DFT results

At the PBEsol level, monoclinic NiPd₂Rh₇ (C2) shows a cell volume per atom of 13.4 Å³/atom. According to PBEsol, orthorhombic Ga₄Mg₃Zn (Immm) has a cell volume per atom of 18.3 Å³/atom. At the PET-OMat-S (machine-learned potential) level, cubic uranium dodecaboride (Fm3̄m) shows a cell volume per atom of 7.9 Å³/atom. Experimentally, UB12 (Fm-3m) has a volume of 8.01 Å³/atom (diffraction). At the r²SCAN level, triclinic Ca₄CoMnO₁₂Ta₂ (P1̄) shows a cell volume per atom of 11.6 Å³/atom. At the HSE06 level, monoclinic Co₄Rh₄W (Cm) shows a cell volume per atom of 13.4 Å³/atom. According to PET-OMAD-S (machine-learned potential), trigonal AgY₃Zn₂ (P3̄m1) has a cell volume per atom of 22.3 Å³/atom. According to PBEsol, PbZrO3 (Amm2) has a cell volume per atom of 14.5 Å³/atom. As measured, it has a volume of 14.36 Å³/atom (diffraction). According to PBEsol, triclinic Ni₁₃V₂ (P1̄) has a cell volume per atom of 10.6 Å³/atom. According to r²SCAN, orthorhombic MnPdPt₃Zn₃ (Pmmm) has a cell volume per atom of 14.3 Å³/atom. According to r2SCAN+SOC, monoclinic Ge₅Nb₂SiTi (C2) has a cell volume per atom of 15.7 Å³/atom. According to PBEsol, rhombohedral Cd₄HgSTe₄ (R3m) has a cell volume per atom of 32.2 Å³/atom. According to HSE06, AgInSeSO8 (Cm) has a cell volume per atom of 15.1 Å³/atom. According to PET-MAD-S 1.6 (machine-learned potential), tetragonal AsBa₄F₄P₃Ru₄ (I4mm) has a cell volume per atom of 19.8 Å³/atom. At the HSE06 level, trigonal F₆Mn₂Sr (P3̄1m) shows a cell volume per atom of 15.4 Å³/atom. At the PET-MAD-S 1.6 (machine-learned potential) level, orthorhombic AsNbRh (Pnma) shows a cell volume per atom of 15.4 Å³/atom. According to PET-MAD-S 1.6 (machine-learned potential), rhombohedral CuO₂Pd (R3̄m) has a cell volume per atom of 11.0 Å³/atom. According to PET-OMAD-S (machine-learned potential), tetragonal Ca₂SrZn₂ (I4/mmm) has a cell volume per atom of 30.3 Å³/atom. According to MACE-MPA-0 (machine-learned potential), cubic Ga₆La₂Ni (Fm3̄m) has a cell volume per atom of 20.0 Å³/atom. At the PBEsol level, orthorhombic Au₂NbTa (Cmm2) shows a cell volume per atom of 17.3 Å³/atom. According to PET-OMat-S (machine-learned potential), orthorhombic AsCu₄La₂P₂ (C222₁) has a cell volume per atom of 18.4 Å³/atom. According to PET-OMAD-S (machine-learned potential), hexagonal CuHf₆Te₂ (P6̄2m) has a cell volume per atom of 20.2 Å³/atom. According to r2SCAN+SOC, SrCaPt6Ga4 (P6/mmm) has a cell volume per atom of 18.0 Å³/atom. At the HSE06 level, trigonal Ag₃O (P3̄1m) shows a cell volume per atom of 15.5 Å³/atom. Experimentally, it has a volume of 15.16 Å³/atom (diffraction). According to PBEsol, tetragonal AsNdORu (P4/nmm) has a cell volume per atom of 16.6 Å³/atom. At the vdW-DF2 level, monoclinic CuGaV₂ (P2₁/m) shows a cell volume per atom of 14.5 Å³/atom. At the r²SCAN level, hexagonal zinc telluride (P6₃mc) shows a cell volume per atom of 28.6 Å³/atom. Experiment gives ZnTe (F-43m) a volume of 28.22 Å³/atom (diffraction). According to HSE06, orthorhombic Ba₃CaSeTe₃ (Amm2) has a cell volume per atom of 39.2 Å³/atom. At the MACE-MPA-0 (machine-learned potential) level, Pd5Ag (C2/m) shows a cell volume per atom of 15.9 Å³/atom. At the r²SCAN level, tetragonal B₂GeIr₂ (I4/mmm) shows a cell volume per atom of 11.7 Å³/atom. At the MACE-MPA-0 (machine-learned potential) level, manganese aluminate spinel (Fd3̄m) (remark: not the ground state) shows a cell volume per atom of 10.2 Å³/atom. According to SevenNet-l3i5+D3(BJ) (machine-learned potential), Rb2LiRhBr6 (P-3m1) has a cell volume per atom of 28.9 Å³/atom. According to r2SCAN+D3(BJ), monoclinic vanadium(III) chloride (C2/m) has a cell volume per atom of 22.6 Å³/atom. Experiment gives VCl3 (R-3) a volume of 22.62 Å³/atom (diffraction).